Simulation summary

SnSi3 in Pmmn, orthorhombic, (100) facet, 10.1-Å-thick slab passivated with hydrogen by DFT-LDA => theoretical lowest direct band-gap energy E_dir 1.140 eV
corundum-type In2O3 in R-3c by DFT-LDA => theoretical lowest direct band-gap energy E_dir 1.178 eV [measured: In2O3 (Ia-3): optical gap = 3.75 eV (undoped)]
AuHS in Aem2, orthorhombic, atomically thin sheet, 3-layer by HSE06+D3 => theoretical lowest direct band-gap energy E_dir 3.042 eV
InSnBr3 in R-3, rhombohedral by HLE17 => theoretical lowest direct band-gap energy E_dir 2.803 eV
IrPTe in P213, cubic, (001) facet, t_film = 9.0 Å by HSE => theoretical lowest direct band-gap energy E_dir 0.809 eV
Bi2S2Te in R-3m, rhombohedral by HSE06+D3 => theoretical lowest direct band-gap energy E_dir 1.904 eV
ZrTiO4 in P-421m, tetragonal, (100) facet, t_film = 9.4 Å by DFT-LDA => theoretical lowest direct band-gap energy E_dir 2.924 eV [measured: bulk ZrTiO4 (alloy, Pbcn): band gap = 3.65 eV (diffuse reflectance at room temperature)]
γ-TeO2 in P212121, (100) surface, 8.6 Å film by HSE => theoretical lowest direct band-gap energy E_dir 3.788 eV [measured: bulk TeO2 (alpha-TeO2 (paratellurite), P41212): smallest direct gap = 3.79 eV (powder, diffuse reflectance spectroscopy)]
InGa4PAs4 in Imm2, (100) surface, 8.1 Å film by TASK => theoretical lowest direct band-gap energy E_dir 1.852 eV
YGaF6 in Fm-3m, cubic, (001) facet, t_film = 4.1 Å by HISS => theoretical lowest direct band-gap energy E_dir 7.471 eV
InSiTe3 in P-31m, trigonal, atomically thin sheet, 2-layer by rev-vdW-DF2 => theoretical lowest direct band-gap energy E_dir 0.582 eV
Ga4AlN3P2 in C2, monoclinic, (100) facet, t_film = 7.7 Å by GW (G0W0 from PBEsol) (remark: doubtful: the cells may differ in a second way, such as a distortion that only some of them made, so their differences needn't come from the stated change) => theoretical lowest direct band-gap energy E_dir 1.916 eV
InCdBr3 in Pnma, orthorhombic, (010) facet, t_film = 8.1 Å by N12 => theoretical lowest direct band-gap energy E_dir 3.046 eV
MgZn2Se3 in I-4m2, tetragonal, (100) facet, t_film = 8.1 Å by HSE => theoretical lowest direct band-gap energy E_dir 3.116 eV
BaScAuTe3 in Cmcm, orthorhombic by HSE => theoretical lowest direct band-gap energy E_dir 1.051 eV, harmonic average of the effective mass of holes over crystal directions 0.267 mₑ
AgBr, slab model of the (110) surface, around 14 angstroms thick, outermost silver swapped out for sodium by HSEsol => theoretical lowest direct band-gap energy E_dir 2.688 eV
CoPTe in P213, cubic, (001) facet, t_film = 11.5 Å by GGA-PBEsol (remark: doubtful: the gap is so narrow that the bands may be crossed or inverted) => theoretical lowest direct band-gap energy E_dir 0.083 eV
Al3BN2P2 in P3m1, trigonal, (11-20) facet, t_film = 8.2 Å by HSE => theoretical lowest direct band-gap energy E_dir 1.966 eV
SrPdF6 in R-3m, rhombohedral by HISS => theoretical lowest direct band-gap energy E_dir 5.557 eV
CsGaBr4 in Pnma, (001) surface, 10.0 Å film by HSE => theoretical lowest direct band-gap energy E_dir 4.895 eV
TaS2H in R3m, rhombohedral, atomically thin sheet, 4-layer by HSE12 => theoretical lowest direct band-gap energy E_dir 3.255 eV
RbLiBr2 in Immm, orthorhombic, (100) facet, t_film = 10.7 Å by PBEsol+D3(BJ) => theoretical lowest direct band-gap energy E_dir 3.925 eV
B5P2AsSb2 in Imm2, (010) surface, 6.8 Å film by HISS => theoretical lowest direct band-gap energy E_dir 1.633 eV
InGa3AlP5 in Cm, monoclinic, (010) facet, t_film = 3.9 Å by HSE12 => theoretical lowest direct band-gap energy E_dir 2.962 eV
BiInSe3 in Pnma, (100) surface, 9.8 Å film by HSE => theoretical lowest direct band-gap energy E_dir 1.576 eV
HfSeTe in F-43m, cubic, (001) facet, t_film = 10.9 Å by HISS => theoretical lowest direct band-gap energy E_dir 0.800 eV
Rb2AgNbS4, slab model of the (010) surface, thickness ≈ 14 Å by HSE => theoretical lowest direct band-gap energy E_dir 2.596 eV
HCoO2 in R-3m, rhombohedral by HSE => theoretical lowest direct band-gap energy E_dir 4.229 eV
delafossite ScAgO2 in R-3m, (11-20) surface, 6.4 Å film by DFT-LDA => theoretical lowest direct band-gap energy E_dir 2.401 eV
ZrP2O7 in Pnnm, (001) surface, 8.2 Å film by r2SCAN+rVV10 => theoretical lowest direct band-gap energy E_dir 2.266 eV
Ca4AuAgN2 in Amm2 by HSE (remark: doubtful: the gap is so narrow that the bands may be crossed or inverted) => theoretical lowest direct band-gap energy E_dir 0.227 eV
Zn5S2Te3 in I-4m2, tetragonal by HSE12s => theoretical lowest direct band-gap energy E_dir 2.170 eV, harmonic average of the effective mass of holes over crystal directions 0.323 mₑ